Computed values

formula  symmetry  system  functional  remark  result  expt.
ilmenite-type sodium niobate  -  (10-11)-oriented surface, slab thickness = 13.3 Å  PBE  -  theoretical smallest direct gap 3.940 eV  bulk NaNbO3 (Pbcm): smallest direct gap 4.45 eV (295 K, spectroscopic ellipsometry)
cadmium indium selenide  I-42m, no. 121  (101)-oriented surface, slab thickness = 10.4 Å  PBE  doubtful: it includes the strain energy of another functional's geometry  surface energy 0.5 J/m²  -
O8Sn3Ti  Cmmm, no. 65  -  B3LYP  -  theoretical widest gap near the Fermi level 3.832 eV; theoretical gap between filled and empty levels 3.832 eV  -
IrPt  R-3m, no. 166  (11-20)-oriented surface, slab thickness = 6.9 Å  PBEsol  -  work function 5.2 eV  -
As11In12PbSr6  P31m, no. 157  -  LDA  doubtful  largest spin moment on one atom 0.016 μB  -
Au4Ga2Sn4BiSb  P-42m  -  RPBE+SOC  doubtful: it includes the strain energy of another functional's geometry  energy of mixing from Au2GaSn2Sb and Au2GaSn2Bi in the P-4m2 structure -0.069 meV/atom  -
ordered Sn0.125Ge0.25Si0.625  Cm, no. 8  -  PBE  -  theoretical band gap 0.3 eV  -
GeSb2SeTe3  -  Cl(Te) center (next to 3 Sb) in a sheet, 1 of 12 replaced  LDA  doubtful  net spin moment of the cell 0.000 μB; largest spin moment on one atom 0.000 μB  -
Co2GaSn  P4/mmm, no. 123  (110)-oriented surface, slab thickness = 4.3 Å  PBE  -  density of states within about 0.2 eV of the Fermi level 1.407 states/eV per atom; spin polarisation near the Fermi level -70.33 %; largest spin moment on one atom 1.059 μB  -
zinc-blende aluminum phosphide  F-43m, no. 216  (110)-oriented surface, slab thickness = 11.7 Å  HSE06  -  electron affinity 4.2 eV  -
titanium(IV) chloride  P2/c, no. 13  -  PBE+D3(BJ)  -  volume 25 Å³ per atom  TiCl4 (P21/c): volume 29.62 Å³/atom (150 K, diffraction)
MgO6Zn5  P3m1, no. 156  Vac(O)× center (site 2 of 6), 36-atom simulation cell  HSE06@PBE  -  theoretical widest gap near the Fermi level 2.307 eV; theoretical gap between filled and empty levels 2.307 eV  -
Ba3SrBi2  Immm  -  PBEsol  without LO-TO splitting  top optical phonon 114 cm⁻¹  -
InGaS2  Pmn21  (100) surface, 5.7 Å film  PBEsol  -  electron affinity 4.7 eV  -
MgZnO2  P3m1  (11-20) surface, 8.2 Å film  HSE06@PBE  -  theoretical band gap 3.8 eV  Mg0.5Zn0.5O (alloy): band gap 4.5 eV (film, metastable solid solution)
Ge4S3Se5  C2  (100) surface, 5.1 Å film  PBE0@PBE  -  electron affinity 3.8 eV  -
NaCl-type lanthanum antimonide  -  (001)-oriented surface, slab thickness = 6.5 Å  PBEsol  -  surface energy 0.6 J/m²  -
demicheleite-(Br) (BiSBr)  Pnma  neutral Br-on-S antisite, 24-atom cell  PBE+D3(BJ)  -  theoretical widest gap near the Fermi level 1.911 eV; theoretical gap between filled and empty levels 0.000 eV  undoped BiSBr (Pnma): optical gap 1.96 eV (optical absorption)
hafnia  P21212, no. 18  (010)-oriented surface, slab thickness = 10.3 Å  PBEsol  -  ionization potential 4.2 eV  -
CdSiCl6  R3  -  rev-vdW-DF2  -  energy of formation -1.2 eV per atom  -
skippenite (Bi2Se2Te)  R-3m  sheet, 1 layer  LDA  -  electron affinity 5.0 eV  -
IrPd  P4/mmm, no. 123  -  PW91  -  bulk modulus 256 GPa  -
Hf2Se6Ti  R-3, no. 148  ultrathin sheet, 1 layer thick  optB86b-vdW  -  electron affinity 5.4 eV  -
InGaSSe  R3m  sheet, 1 layer  HSE06@PBE  doubtful  electron affinity 4.2 eV  -